r2SCAN+rVV10 gives IrCuZnGa intermetallic (I-4m2) (+2.4% biaxial strain in the (001) plane) an electronic density of states near the Fermi level (within about 0.2 eV) of 0.331 states/eV per atom and a mean carrier speed at the Fermi energy of 7.418 10⁵ m/s. DFT-r2SCAN gives VBaSSe2 (Amm2) (no spin) an energy relative to the ferromagnetically initialized configuration of 155.7 meV per V atom. As measured, La2OSeF2 (R-3m) at ambient pressure has a = 4.181, c = 44.782 Å (single crystal, single-crystal X-ray diffraction). DFT-r2SCAN gives La2OSeF2 (R-3m) (at 4 GPa) a unit-cell parameter a of 4.103 Å, a unit-cell parameter c of 43.92 Å, a volumetric mass density of 6.393 g/cm3, an average nearest-neighbor distance of 2.499 Å, a minimum distance from F to its nearest neighbors of 2.377 Å and a distance from fluorine to the furthest atom in its first coordination sphere of 2.704 Å. DFT-PBEsol gives Ga2BAs2Sb (P3m1) a Hill-averaged shear modulus G_H of 42.73 GPa, a modulus of elasticity (Hill average) of 107.8 GPa, an elastic stiffness c11 of 130.2 GPa, an elastic stiffness c12 of 49.17 GPa, an elastic stiffness c13 of 35.62 GPa and an elastic stiffness c33 of 181.7 GPa. In experiments on Ni3Sn (P63/mmc), the volume is 12.89 Å³/atom (diffraction). DFT-r2SCAN gives Ni3Sn (P63/mmc) an average volume per atom of 12.6 Å3/atom. DFT-PBEsol predicts that Mn3Fe3PtNi intermetallic (P4mm) has a calculated band-gap energy of 0.00 eV. SevenNet-0 (machine-learned potential) predicts that GdRu2GeSi (I4mm) has an average volume per atom of 17.7 Å3/atom. DFT-PBEsol predicts that AgRbC2N2 (R-3m) has an electron effective mass m* of 0.94 m_0. DFT-PBEsol gives Nb3Mo2CrC2N4 (Cm) an average volume per atom of 10.1 Å3/atom. HSE06+D3 gives C10H14O4Pt (P-1) (at 2 GPa) an electron effective mass m* of 2.28 m_0. DFT-r2SCAN predicts that the calcium scandium oxide Ca6Sc2O (Fm-3m) has a volumetric mass density of 2.045 g/cm3, an average nearest-neighbor distance of 2.732 Å, a unit-cell parameter a of 10.40 Å and a mean distance d_avg of the 12 nearest atoms from the Sc site of 3.680 Å. PBEsol+U predicts that the barium uranium cadmium oxide Ba2UCdO6 (Fm-3m) has an average volume per atom of 15.9 Å3/atom. DFT-PBEsol predicts that ordered SnS0.25Se0.5Te0.25 (P4/mmm) (on the lattice of Pb4SSe2Te) has an average nearest-neighbor distance of 2.981 Å and a mean distance d_avg of the 6 nearest atoms from the Sn site of 3.076 Å. DFT (LDA) gives the magnesium cobalt nickel boride MgCoNi2B (P4/mmm) a bulk modulus B of 190 GPa. r2SCAN+rVV10 predicts that the tantalum niobium oxide TaNbO5 (Pm) (at 10 GPa) has a calculated band-gap energy of 2.96 eV. DFT-r2SCAN gives NbScCaRaO6 (F-43m) (remark: doubtful) a harmonic average of the effective mass of holes over crystal directions of 1.417 m_0.